At the r2SCAN level, the neutral Se self-interstitial in LaAgSeTe (No. 166) (supercell size: 32 atoms) shows a calculated width of the largest electronic gap close to E$_F$ of 1.388 eV and a calculated HOMO-LUMO energy gap ΔE$_{HL}$ of 1.388 eV.

According to HSE06, zinc carbodiimide (No. 5) has a calculated width of the largest electronic gap close to E$_F$ of 4.861 eV and a calculated HOMO-LUMO energy gap ΔE$_{HL}$ of 4.861 eV. In experiments on ZnCN2 (I-42d), the band gap is 4.32 eV (indirect gap).

According to r2SCAN, Te on the I site in a sheet of AcFI$_2$ (sublattice concentration 1/18) has a calculated width of the largest electronic gap close to E$_F$ of 2.969 eV.

According to HSE06, F on the O site (5-fold site) in layered perovskite Li$_2$SrTa$_2$O$_7$ (No. 139) (sublattice concentration 1/14) has a calculated width of the largest electronic gap close to E$_F$ of 3.557 eV and a calculated HOMO-LUMO energy gap ΔE$_{HL}$ of 0.000 eV. Measurements on undoped Li2SrTa2O7 (I4/mmm) find a band gap of 3.9 eV (powder, diffuse reflectance).

According to HSE06, a neutral missing Te atom in SrAl$_2$Te$_4$ (No. 97) (supercell size: 28 atoms) has a calculated width of the largest electronic gap close to E$_F$ of 1.946 eV and a calculated HOMO-LUMO energy gap ΔE$_{HL}$ of 1.946 eV.

According to r2SCAN, ZnIn2SSe3 (P1) has a calculated width of the largest electronic gap close to E$_F$ of 1.583 eV and a calculated HOMO-LUMO energy gap ΔE$_{HL}$ of 1.583 eV.

At the HSE06 level, P on the As site in InAl$_3$AsSb$_3$ (No. 1) (sublattice concentration 1/4) shows a calculated width of the largest electronic gap close to E$_F$ of 0.963 eV and a calculated HOMO-LUMO energy gap ΔE$_{HL}$ of 0.963 eV.

According to PBEsol, a neutral missing O atom (site 7 of 9) in La$_5$LuO$_9$ (No. 156) (supercell size: 45 atoms) has a calculated width of the largest electronic gap close to E$_F$ of 3.281 eV and a calculated HOMO-LUMO energy gap ΔE$_{HL}$ of 0.457 eV.

At the HSE06 level, Zn3SSe2 (Cc) shows a calculated width of the largest electronic gap close to E$_F$ of 2.681 eV and a calculated HOMO-LUMO energy gap ΔE$_{HL}$ of 2.681 eV.

At the PBEsol level, a neutral Ge-on-Ca antisite in BaCaGeS4 (P21/m) (56-atom cell) shows a calculated width of the largest electronic gap close to E$_F$ of 2.183 eV and a calculated HOMO-LUMO energy gap ΔE$_{HL}$ of 2.183 eV.

At the SCAN level, Zn on the Mg site in MgGa$_2$HfO$_6$ (No. 146) (sublattice concentration 1/4) shows a calculated width of the largest electronic gap close to E$_F$ of 3.957 eV and a calculated HOMO-LUMO energy gap ΔE$_{HL}$ of 3.957 eV.

At the HSE06 level, a neutral missing Ga atom (site 1 of 2) in Sc$_3$Ga$_2$Al$_3$N$_8$ (No. 156) (supercell size: 64 atoms) shows a calculated width of the largest electronic gap close to E$_F$ of 1.452 eV, a calculated HOMO-LUMO energy gap ΔE$_{HL}$ of 1.452 eV, a total magnetization of the cell of 3 Bohr magnetons and a maximum site-projected spin moment of 0.690 Bohr magnetons.

At the r2SCAN level, KNaEuNbO$_5$ (No. 129) shows a calculated width of the largest electronic gap close to E$_F$ of 2.520 eV and a calculated HOMO-LUMO energy gap ΔE$_{HL}$ of 0.717 eV.

At the r2SCAN level, Cu substituting for Cd in MgCd3Te4 (P-43m) (1 in 12) shows a calculated width of the largest electronic gap close to E$_F$ of 1.413 eV and a calculated HOMO-LUMO energy gap ΔE$_{HL}$ of 0.000 eV.

According to GW (G0W0@PBEsol), rhombohedral aluminium carbide has a calculated width of the largest electronic gap close to E$_F$ of 1.975 eV and a calculated HOMO-LUMO energy gap ΔE$_{HL}$ of 1.975 eV. In the lab, it shows a band gap of 2.3 eV (single crystal, optical absorption).

At the DD-RSH-CAM level, a neutral missing Zn atom (2-fold site) in ZnSnSiO$_5$ (No. 38) (supercell size: 48 atoms) (remark: doubtful) shows a calculated width of the largest electronic gap close to E$_F$ of 1.898 eV and a calculated HOMO-LUMO energy gap ΔE$_{HL}$ of 1.898 eV.

At the HSE06 level, neutral Li in an interstitial position in CsMnTe$_2$ (No. 2) (supercell size: 32 atoms) shows a calculated width of the largest electronic gap close to E$_F$ of 0.812 eV and a calculated HOMO-LUMO energy gap ΔE$_{HL}$ of 0.000 eV.

According to PBEsol, F substituting for O (6-fold site) in La2O3 (C2/m) (under -1% of biaxial strain in the (11-20) plane, 1 in 18) has a calculated width of the largest electronic gap close to E$_F$ of 3.425 eV and a calculated HOMO-LUMO energy gap ΔE$_{HL}$ of 0.000 eV. When undoped La2O3 (P-3m1) is measured, the band gap is 5.5 eV (optical edge).

At the HSE06 level, neutral antisite Ca on the Pb sublattice (site 2 of 2) in CaPb$_4$S$_5$ (No. 71) (supercell size: 30 atoms) shows a calculated width of the largest electronic gap close to E$_F$ of 1.693 eV and a calculated HOMO-LUMO energy gap ΔE$_{HL}$ of 1.693 eV.

At the r²SCAN+rVV10 level, Sb substituting for Se (5-fold site) in RbKFe2Se4 (C2) (1 in 16) shows a calculated width of the largest electronic gap close to E$_F$ of 0.382 eV and a calculated HOMO-LUMO energy gap ΔE$_{HL}$ of 0.322 eV.

At the HSE06 level, a neutral missing Cu atom in Ba$_2$CuF$_6$ (No. 64) (supercell size: 36 atoms) shows a calculated width of the largest electronic gap close to E$_F$ of 2.516 eV, a calculated HOMO-LUMO energy gap ΔE$_{HL}$ of 0.779 eV, a total magnetization of the cell of 3 Bohr magnetons and a maximum site-projected spin moment of 1.201 Bohr magnetons.

At the HISS level, magnesium dioxide (No. 205) shows a calculated width of the largest electronic gap close to E$_F$ of 7.597 eV and a calculated HOMO-LUMO energy gap ΔE$_{HL}$ of 7.597 eV. When MgO2 (Pa-3) is measured, the optical gap is 4.41 eV (nanostructure, UV-Vis absorption).

According to HSE06, Se on the P site (site 3 of 4) in Ga$_2$Al$_5$P$_4$As$_3$ (No. 160) (sublattice concentration 1/16) has a calculated width of the largest electronic gap close to E$_F$ of 1.395 eV and a calculated HOMO-LUMO energy gap ΔE$_{HL}$ of 0.000 eV.

According to HSE06, a neutral missing Ti atom (site 1 of 3) in Ti$_3$GeO$_8$ (No. 3) (supercell size: 24 atoms) has a calculated width of the largest electronic gap close to E$_F$ of 1.635 eV, a calculated HOMO-LUMO energy gap ΔE$_{HL}$ of 1.635 eV, a total magnetization of the cell of 4 Bohr magnetons and a maximum site-projected spin moment of 0.799 Bohr magnetons.